Calculated properties

MgSiO3 (R3c); DFT-PBE; reciprocal of the direction-averaged inverse hole effective mass: 1.832 m_0; G_Hill: 137.6 GPa; VRH Young's modulus: 339.8 GPa; C11: 445.7 GPa; C12: 148.1 GPa [expt.: MgSiO3 (orthorhombic): shear modulus = 75.67 GPa (single crystal, 298 K, Hill average from single-crystal elastic constants, Brillouin scattering); MgSiO3 (phase not stated): Young's modulus = 90 GPa (ceramic)]
BiAs (No. 216); PET-MAD-S 1.6 (machine-learned potential); ΔE relative to R3m: 367.8 meV/atom
ordered Hf₀.₅Ti₀.₅O₂ (No. 119), at a pressure of 10 GPa; DFT (LDA); calculated E_gap: 2.20 eV [expt.: Hf0.5Ti0.5O2 (orthorhombic, Pbcn): optical gap = 3.42 eV (film, annealed, indirect allowed transition, XPS Hf:Ti 0.38:0.62, optical absorption)]
NaInRbKCl₆ (No. 216); DFT (r2SCAN); volume: 28.1 Å³ per atom
NiO (No. 166), +1.2% isotropic strain within the (11-20) plane; MACE-MPA-0 (machine-learned potential); strain energy: 3.440 meV/atom; mean in-plane normal stress in the tension-positive convention: 4.786 GPa
ordered PbS₀.₅Te₀.₅ (No. 6); DFT (r2SCAN); calculated E_gap: 0.71 eV
MgBaRb₂P₂O₈ (No. 164); DFT-PBEsol; heat of formation: -2.62 eV/atom
1T-GeS₂ (No. 164); DFT (r2SCAN) (remark: doubtful: it includes the strain energy of another functional's geometry); heat of formation: -0.29 eV/atom [expt.: GeS2 (P21/c): formation enthalpy = -125 kJ/mol (at 298 K, by fluorine bomb calorimetry)]
ordered CsSrCl₁.₅Br₁.₅ (No. 115); DFT-PBE; D_calc: 3.211 g/cm^3; mean nearest-neighbour distance: 3.156 Å; lattice parameter a: 5.885 Å; c-axis lattice parameter: 11.75 Å; mean distance between the strontium site and the 6 closest atoms: 2.941 Å
ordered KTa₀.₅Nb₀.₅O₃ (No. 123), shear strain of +3% between the [110] and [001] directions; DFT-PBEsol; calculated E_gap: 1.56 eV [expt.: unstrained KTa0.5Nb0.5O3 (alloy): band gap = 3.6 eV]
CuCoLa₂Sb₄ (No. 115), -0.75% isotropic strain within the (001) plane; DFT-PBEsol; out-of-plane strain normal to (001): 0.847 %
ordered Ta₀.₅Nb₀.₅N (No. 51), +1% uniaxial strain parallel to [010]; PET-OMat-S (machine-learned potential); strain energy: 1.368 meV/atom; applied uniaxial stress (σ > 0 for tension): 4.089 GPa
SrCaRu2O6 (P4/mmm), at 12 GPa; DFT-PBEsol (remark: doubtful); magnetic moment per atom: 0.32 Bohr magnetons per atom
B2 AuLu (No. 221), +1% isotropic strain within the (001) plane; DFT-PBEsol (remark: doubtful); strain energy: -0.934 meV/atom
HgGeO₃ (No. 155), -3% isotropic strain within the (0001) plane; DFT-PBEsol; calculated E_gap: 0.00 eV
D023 Al₃Hf, +2% uniaxial strain parallel to [001]; DFT-PBEsol; volume: 17.0 Å³ per atom
LuSiGeNbO₈ (No. 119), at a pressure of 2 GPa; HSE06+D3(BJ)-ATM; calculated E_gap: 4.44 eV
Nb₅CN₄ (No. 166), at a pressure of 5 GPa; DFT (r2SCAN); volume: 10.7 Å³ per atom
MoTaC₂ (No. 123); DFT-PBEsol; volume: 10.6 Å³ per atom
HgNa₂O₂ (No. 139), shear strain of +3.6% between the [100] and [001] directions; GW (G₀W₀@PBEsol); calculated E_gap: 3.45 eV
ordered GeSe₀.₅S₀.₅ (No. 26), +1.2% isotropic strain within the (001) plane; rev-vdW-DF2; volume: 22.7 Å³ per atom
La₂EuTe₄ (No. 122); PBE+U; volume: 33.2 Å³ per atom
C (Fd-3m), +3% biaxial strain in the (110) plane, other dimensions held; DFT-PBE; strain energy: 35.50 meV/atom; mean in-plane normal stress in the tension-positive convention: 32.19 GPa
Ti₂ZrPb₃O₉ (No. 25), +3% isotropic strain within the (010) plane; vdW-DF-C09; reciprocal of the direction-averaged inverse hole effective mass: 0.492 m_0; strain energy: 13.84 meV/atom; mean in-plane normal stress in the tension-positive convention: 5.165 GPa